Computed values

Calculations on GaAuZr [F$\bar{4}$3m, cubic] with r2SCAN meta-GGA yield a mean atomic volume of 20 Å3/atom.
Calculations on ZrLaSbO$_6$ [P312, trigonal] with PBE0 yield a mean atomic volume of 14 Å3/atom.
With r2SCANh, we obtain for Ga$_2$GeTe [I$\bar{4}$2d, tetragonal] a mean atomic volume of 26 Å3/atom.
Calculations on ZrScN$_2$ [I4$_1$/amd, tetragonal] with r2SCAN meta-GGA yield a mean atomic volume of 12 Å3/atom.
Calculations on Na4Zn3(AsO4)3Cl [P-43n] with r2SCAN meta-GGA yield a mean atomic volume of 17 Å3/atom.
With r2SCAN meta-GGA, we obtain for AcVO3 [I4/mcm] a mean atomic volume of 13 Å3/atom.
Calculations on SnCa$_3$I$_2$ [P$\bar{3}$m1, trigonal] with r2SCAN+rVV10 yield a mean atomic volume of 37 Å3/atom.
Calculations on GaSbTe [Pnma, orthorhombic] with r2SCAN meta-GGA yield a mean atomic volume of 33 Å3/atom.
Calculations on Lu$_3$Pb$_2$Li$_3$Te$_8$ [R$\bar{3}$m, rhombohedral] with r2SCAN+rVV10 yield a mean atomic volume of 30 Å3/atom.
With r2SCAN meta-GGA, we obtain for copper aluminum sulfide (CuAlS$_2$) [Pmc2$_1$, orthorhombic] a mean atomic volume of 18 Å3/atom. As measured, CuAlS2 (I-42d) has a volume of 18.38 Å³/atom (diffraction).
Calculations on Bi$_6$Sm$_5$ [P4/nmm, tetragonal] with r2SCAN+rVV10 yield a mean atomic volume of 32 Å3/atom.
Calculations on Mn$_3$Pb$_9$O$_{16}$ [P$\bar{4}$n2, tetragonal] with r2SCAN meta-GGA yield a mean atomic volume of 16 Å3/atom.
Calculations on RuN$_3$F$_2$ [C2/m, monoclinic] with r2SCAN+rVV10 yield a mean atomic volume of 14 Å3/atom.
Calculations on CuCd2AlSe4 [I-42m] with r2SCAN+rVV10 yield a mean atomic volume of 25 Å3/atom.
With HSE06+D3, we obtain for Ga$_2$As$_2$H$_2$ICl [Pm, monoclinic] a mean atomic volume of 22 Å3/atom.
Calculations on SnZrN$_2$ [R$\bar{3}$m, rhombohedral] with HSE06 hybrid DFT yield a mean atomic volume of 14 Å3/atom.
Calculations on cuprite copper(I) oxide with r2SCAN+U yield a mean atomic volume of 13 Å3/atom. As measured, it has a volume of 12.96 Å³/atom (diffraction).
Calculations on Al2H3F3 [P1] with r2SCAN meta-GGA yield a mean atomic volume of 10 Å3/atom.
Calculations on B19C2N19 [R3m] (no spin) with HSE06 hybrid DFT yield a mean atomic volume of 6 Å3/atom.
With HSE06+D3, we obtain for In2Al3BiSb4 [R3m] a mean atomic volume of 31 Å3/atom.
With r2SCAN+rVV10, we obtain for HfTb$_7$S$_{12}$ [Pnnm, orthorhombic] a mean atomic volume of 21 Å3/atom.
Calculations on Ni4B3 [Pnma] with r2SCAN meta-GGA yield a mean atomic volume of 8 Å3/atom. When it is measured, the volume is 8.36 Å³/atom (diffraction).
With GGA-PBEsol, we obtain for BeCaGe [P$\bar{6}$m2, hexagonal] a mean atomic volume of 19 Å3/atom.
Calculations on MnFeCoNiB4 [Pmm2] with r2SCAN meta-GGA yield a mean atomic volume of 8 Å3/atom.
With GGA-PBEsol, we obtain for Ga$_{24}$La$_6$Sb$_{29}$ [P$\bar{3}$m1, trigonal] a mean atomic volume of 29 Å3/atom.
Calculations on Al$_7$Mg$_4$YC$_8$ [P1, triclinic] with r2SCANh yield a mean atomic volume of 12 Å3/atom.
With r2SCAN+rVV10, we obtain for Sn$_3$PbO$_8$ [P2/m, monoclinic] a mean atomic volume of 12 Å3/atom.
With GGA-PBEsol, we obtain for Ta$_2$O$_3$F$_3$ [I2$_1$3, cubic] a mean atomic volume of 15 Å3/atom.
Calculations on AlGaS$_3$ [Cc, monoclinic] with r2SCAN meta-GGA yield a mean atomic volume of 22 Å3/atom.
Calculations on AlIrOsTi [F$\bar{4}$3m, cubic] with r2SCAN meta-GGA yield a mean atomic volume of 14 Å3/atom.
With r2SCAN+rVV10, we obtain for HgTe$_6$ [C2, monoclinic] a mean atomic volume of 33 Å3/atom.
With r2SCAN meta-GGA, we obtain for SnIn$_3$O$_6$ [R$\bar{3}$, rhombohedral] a mean atomic volume of 14 Å3/atom.